First-principles data

Within r²SCAN, Ca6AlSbO2 (Fm-3m) is found to have a magnetization M of 0.00 μ_B/atom.
Within VASP (PBE), Rh on Rh(100), at 520 K and 0.05 ML/s is found to have an intralayer diffusion barrier of 0.800 eV, a barrier for diffusion down a step of 1.03 eV, a log₁₀ of the island number density in cm⁻² of 12.43, an exposed seed area fraction after 1 ML of deposition of 31.3 % and a fraction of atoms incorporated into the seed layer by exchange of 0.0 %.
Within HSE, CsTaO3 (R-3) is found to have a calculated band gap of 5.78 eV.
10-nm-thick Ca-doped Ga19In17N36 was studied in HSE06 with charge correction, where its energy level above the valence-band maximum (VBM) equals 0.5151 eV.
The (001) surface of BeCN2 (Pbcm) was studied in r2SCAN+rVV10, where its E_vac − E_VBM equals 5.61 eV.
Within r²SCAN, Bi2O2Te (I4/mmm) is found to have a cell volume per atom of 20.4 Å^3/atom.
Within r2SCAN+rVV10, Ra3ScPo2S3 (Fmm2) (remark: the magnetic order is undecided) is found to have an energy change from FM to the most stable non-FM ordering of -1 meV per magnetic atom.
Within r²SCAN, ScRuSi (Pnma) is found to have a crystallographic density Dx of 6.04 g/cm³, an E_hull (compound itself excluded from the hull) of 33 meV/atom, a cohesive energy of 5.93 eV atom⁻¹ and a density of states at the Fermi level of 0.83 per eV per atom.
Hg2CrO5 (P-1) was studied in r2SCAN+U, where its cell volume per atom equals 15.3 Å^3/atom.
AcPt2Sn (Pmma) was studied in r2SCAN+rVV10, where its crystallographic density Dx equals 13.01 g/cm³, its cohesive energy equals 5.87 eV atom⁻¹ and its density of states at the Fermi level equals 0.414 per eV per atom.
Within our DFT code (PBE), Zr on nitride planes Al·Al·Al·Al·Al·Al·Ga·Ga·Ga on GaN at −1.5% strain, In in channel plane 2 (remark: planes in order from the GaN) is found to have a sheet density of 9.72 10¹²/cm², an avg. barrier height of 1.71 eV, a smallest buckling amplitude among the nitride planes of 0.60 angstrom, a depth of the two-dimensional electron gas of 3.86 angstrom and a subband energy separation of 0.937 eV.
Si: silicon with 3 N added, in charge state +1, structure baadb1 was studied in our DFT code (PBEsol), where its E − E_start equals -0.55 eV.
Within r2SCAN+rVV10, LiYS2 (P-3m1) is found to have a crystallographic density Dx of 3.24 g/cm³, an E_hull (compound itself excluded from the hull) of 61 meV/atom and a cohesive energy of 5.10 eV atom⁻¹.
Within VASP (PBEsol), silicon containing 10^19.84 gallium atoms per cm³ and grown at 1200 °C is found to have a base-10 logarithm of the hole concentration per cm³ of 19.84, a common logarithm of the solubility per cubic centimeter of 20.35 and a solute supersaturation Δμ of -0.195 eV.
Within HSE, LaTeCl (Pnma) is found to have a calculated band gap of 1.54 eV.
Within our DFT code and PySCF (periodic CASCI), Mn⁴⁺-activated K2GeF6 under a pressure of 6 GPa is found to have a ²E_g energy level of 1.816 eV, a Stokes shift of the ⁴T_2 state of 0.410 eV and an Eem of 1.816 eV.
Within r²SCAN, Ba2Pd3Tl (R-3m) is found to have a formation energy from the elements of -0.51 eV atom⁻¹.
Eu2Pd2In (C2/c) was studied in r²SCAN, where its maximum local magnetic moment equals 6.82 Bohr magnetons, its magnetisation μ0M equals 1.37 T, its Fermi-level spin polarization magnitude equals 53 % and its energy change from FM to the most stable non-FM ordering equals 9 meV per magnetic atom.
RhIr2Te4Se2 (C2/m) was studied in GGA-PBEsol, where its formation energy from the elements equals -0.32 eV atom⁻¹.
BaIr2Si2 (I4/mmm) was studied in r²SCAN, where its crystallographic density Dx equals 9.35 g/cm³, its E_hull (compound itself excluded from the hull) equals 57 meV/atom, its cohesive energy equals 6.03 eV atom⁻¹ and its density of states at the Fermi level equals 0.20 per eV per atom.
Within r²SCAN, Ir2In2B (Immm) is found to have a cell volume per atom of 15.9 Å^3/atom.
Within r²SCAN, PrPt (Cmcm) (remark: 4f moments left out) is found to have a magnetization M of 0.00 μ_B/atom.
Within r2SCAN+rVV10, B2 HfRh is found to have a cell volume per atom of 17.0 Å^3/atom. In experiments on it, the volume is 16.80 Å³/atom (diffraction).
Within VASP (LAK), the anion-first GaAs/Ga3InAs3Sb interface with Al–P pairs and Ga3InAs3Sb under −1.5% strain (remark: positive if it keeps its carrier in the second material) is found to have a VBM offset of 0.256 eV and a conduction band offset (CBO) of 0.268 eV.